DFT results

Crystal  Space group  Case  Method  Atomic volume [Å³ per atom]  expt.
Y2Sc2InN5  Cm  -  MACE-MPA-0 (machine-learned potential)  13  -
InGaAlSb3  P3m1  -  r2SCAN  31  -
ordered Cd0.5Hg0.5Se  P-4m2  -  PBE  30  -
rock-salt PbTe  Fm-3m  at 1.5 GPa  PBEsol  32  PbTe (Fm-3m) at ambient pressure: volume 33.36 Å³/atom (120 K, diffraction)
ferroelectric LiNbO3  R3c  -  PBE  11  volume 10.62 Å³/atom (diffraction)
L12 Fe3Ni  Pm-3m  -  PET-OMat-S (machine-learned potential)  10  -
polar orthorhombic HfO2  Pca21  at 2.5 GPa  MACE-MPA-0 (machine-learned potential)  11  HfO2 (P21/c) at ambient pressure: volume 11.53 Å³/atom (diffraction)
ordered Cd0.5Zn0.5Se  Cm  -1.6% biaxial strain in the (001) plane  PBEsol  25  -
Hg2Zn5STe6  R3m  -  SevenNet-0+D3(BJ) (machine-learned potential)  29  -
Ge2COS  Cc  +1.5% biaxial strain in the (001) plane  PBE  19  -
ordered ZnS0.5Se0.5  P3m1  -  Stillinger-Weber (force field)  21  -
La2MoSbSe2  P-4m2  at 2 GPa  PBE  26  -